Calculated properties

Compound	Space group	Case	Method	Remark	Result	experiment
Sc2Nb2AuAg	P1	Cm order	optB86b-vdW	-	density of states within about 0.4 eV of the Fermi level 0.803 states/eV per atom	-
trigonal CuMnSe2	P3m1	-	DFT-LDA	-	density of states within about 0.2 eV of the Fermi level 0.543 states/eV per atom; mean Fermi velocity 3.561 10⁵ m/s; spin polarisation near the Fermi level 59.15 %; largest spin moment on one atom 3.803 μB	-
monoclinic Y6ScGaN8	C2/m	-	PET-OMat-S+D3(BJ) (machine-learned potential)	-	formation energy -1.68 eV per atom	-
Pb2CGe	Pmn21	-	DFT (PBEsol)	-	density 8.524 g/cm³; mean distance to the nearest neighbour 2.400 Å; lattice constant a 4.017 Å; lattice constant b 8.331 Å; lattice constant c 5.811 Å; mean distance from the Pb site to its first shell of neighbours 2.344 Å	-
tetragonal NaPb3	P4/mmm	-	DFT-LDA	doubtful	computed band gap 0.00 eV	NaPb3 (cubic, Pm-3m): band gap = 0 eV (a metal, no gap)
zinc-blende lithium bromide	-	-	PET-OMAD-S+D3(BJ) (machine-learned potential)	-	formation energy -1.74 eV per atom	LiBr (Fm-3m): formation enthalpy = -83.7 kcal/mol (single crystal, 298 K)
tetragonal Th2Cu	I4/mcm	-	r2SCAN meta-GGA	without LO-TO splitting	highest zone-center phonon 137 cm⁻¹	-
beta-PtZr	-	-	DFT (PBE)	-	density 12.63 g/cm³; mean distance to the nearest neighbour 2.902 Å; lattice constant a 3.351 Å; mean distance from the Pt site to its 8 nearest neighbours 2.902 Å	a = 3.31 Å (diffraction)
cubic ordered Ge0.125Si0.875	P-43m	-	rSCAN	doubtful: it includes the strain energy of another functional's geometry	formation energy 0.01 eV per atom	-
hexagonal ordered W0.5Mo0.5S2	P-6m2	ε_[11-20] = -1%, uniaxial	GFN1-xTB (tight binding)	doubtful: it relaxed to a cell whose proportions differ from the given one's by over 8%	volume 17.2 Å³ per atom	-
CuPt-type In0.5Ga0.5As	-	(0001) biaxial strain, ε = +2%	DFT (PBEsol)	-	lattice constant a 4.239 Å; lattice constant c 20.19 Å; density 5.301 g/cm³; mean distance to the nearest neighbour 2.517 Å; shortest distance from Ga to its first shell of neighbours 2.451 Å; longest distance from Ga to its first shell of neighbours 2.552 Å	-
rhombohedral YAlO3 (yttrium monoaluminate)	R-3c	(0001) biaxial strain, ε = -1.5%	DFT (PBE)	-	volume 10.1 Å³ per atom	unstrained YAlO3 (P63/mmc): volume = 12.34 Å³/atom (diffraction)
monoclinic ordered Ta0.5Nb0.5W	P2/m	(001) biaxial strain, ε = -1%	DFT (PBEsol)	-	computed band gap 0.00 eV	-
Pb2ZrSnO6	Fm-3m	-	r2SCAN meta-GGA	-	computed smallest direct gap 3.026 eV	-
monoclinic Ta5ZrC3Si3	Cm	-	PW91	-	density of states within about 0.4 eV of the Fermi level 0.408 states/eV per atom	-
WS2 (tungsten(IV) sulfide)	-	two-dimensional crystal, in-plane strain: +1.6%, biaxial	HSE06@PBE	-	electron affinity 3.90 eV	-
tetragonal TaNbCN	P4/mmm	-	DFT (PBEsol)	doubtful: it includes the strain energy of another functional's geometry	formation energy -0.89 eV per atom	-
eta-AuSn4	Ccce	(001) biaxial strain, ε = -0.75%	DFT (PBEsol)	-	lattice constant a 6.500 Å; lattice constant b 11.65 Å; lattice constant c 6.485 Å; density 9.091 g/cm³; mean distance to the nearest neighbour 2.850 Å; shortest distance from Sn to its first shell of neighbours 2.850 Å	AuSn4 (Ccce): a = 6.516 Å (298 K, Bond X-ray diffractometry, on the paper's own axes); unstrained AuSn4 (Aea2): density = 8.931 g/cm³ (297.8 K, specific gravity of alloy at this composition)
trigonal ZrWMo4N6	P3m1	at 8 GPa	DFT (PBEsol)	-	density of states within about 0.4 eV of the Fermi level 0.402 states/eV per atom	-
3C-carborundum	-	(110) biaxial strain, ε = -1.5%	DFT (PBEsol)	without LO-TO splitting	highest zone-center phonon 820 cm⁻¹	unstrained SiC (3C (zinc blende), F-43m): highest zone-centre phonon = 797.5 cm⁻¹ (292 K, FTIR reflectance)
SnMoS4	-	two-dimensional crystal	r2SCAN meta-GGA	doubtful: it includes the strain energy of another functional's geometry	formation energy -0.38 eV per atom	-
orthorhombic Al3B4N6P	Imm2	(100) biaxial strain, ε = +3%	DFT (PBE)	-	longest distance from B to its first shell of neighbours 1.742 Å; strain normal to the (100) plane -1.175 %	-
monoclinic Ti2VCN2	C2	C2 atomic arrangement	GFN1-xTB (tight binding)	-	transverse speed of sound in a polycrystal 4.515 km/s; elastic Debye temperature 728.5 K	-
wurtzite beryllium telluride	P6_3mc	-	PET-MAD-S 1.6 (machine-learned potential)	-	shear modulus (Hill average) 36.38 GPa; Young's modulus (Hill average) 89.18 GPa; elastic constant C11 107.6 GPa; elastic constant C12 32.72 GPa; elastic constant C13 20.92 GPa; elastic constant C33 123.4 GPa	-
rhombohedral CoIr3Sn4	R3	-	DFT (PBEsol)	-	volume 16.7 Å³ per atom	-
Sc2CaHfO6	R3	-	DFT (PBE)	-	formation energy -3.44 eV per atom	-
trigonal ordered Sn0.125Si0.875	P3m1	using the GeSi7 cell parameters	DFT-LDA	-	density of states within about 0.2 eV of the Fermi level 0.108 states/eV per atom	-
Hf3Zr2N5	C2/m	-3% uniaxial strain along [100]	DFT (PBE)	-	computed band gap 0.00 eV	-
RhCu2Al3	Fmm2	-	DFT (PBEsol)	-	density of states within about 0.2 eV of the Fermi level 0.382 states/eV per atom	-
Ag2CuIn	P3m1	+1.5% biaxial strain in the (0001) plane, other dimensions held	rev-vdW-DF2	-	computed band gap 0.00 eV	-
CoNi2Cu2	R3m	+0.75% biaxial strain in the (0001) plane	MACE-MPA-0 (machine-learned potential)	-	energy relative to the unstrained cell 1.420 meV/atom; mean in-plane stress, positive in tension 2.634 GPa	-
Fe5Co2	Fmmm	+1.6% biaxial strain in the (001) plane	r2SCAN meta-GGA	-	density of states within about 0.2 eV of the Fermi level 0.419 states/eV per atom; spin polarisation near the Fermi level -40.41 %; largest spin moment on one atom 2.706 μB	-